Calculated properties

orthorhombic tantala (Pmmn), under uniaxial strain of +1% in the [100] direction; LC-ωPBE; calculated minimum direct energy gap: 9.390 eV [experiment: unstrained Ta2O5 (Amm2): band gap = 4.0 eV (powder, diffuse reflectance)]
Ba2LaTaO6 (R-3), -1% biaxial strain in the (11-20) plane; DFT-HSE06 (remark: doubtful: the cells may differ in a second way, such as a distortion that only some of them made, so their differences needn't come from the stated change); calculated minimum direct energy gap: 5.231 eV; hole effective mass (harmonic mean over directions): 1.524 m₀; energy relative to the unstrained structure: 1.723 meV atom⁻¹; ⟨σ_∥⟩ (tension positive): -1.871 GPa
rhombohedral MgCdC2O6 (R-3), lattice fixed to that of MgFeC2O6; LAK; calculated minimum direct energy gap: 5.927 eV
tetragonal SZO (I4/mcm); WC; calculated minimum direct energy gap: 3.713 eV
trigonal InAl5P3Sb3 (P3m1), -1.6% (0001) biaxial strain; DFT-HSE06 (remark: doubtful); calculated minimum direct energy gap: 0.273 eV
monoclinic AuBi3O6 (gold bismuth oxide) (P2/m); DFT-HSE06; calculated minimum direct energy gap: 2.375 eV
monoclinic calcium pyroniobate (C2/m), (001) in-plane biaxial strain of +2%, no out-of-plane cell relaxation; DFT-HSE06; calculated minimum direct energy gap: 5.769 eV
Ga2AlPAs2 (Imm2), -1% biaxial strain in the (010) plane; HSE06@PBE; calculated minimum direct energy gap: 1.982 eV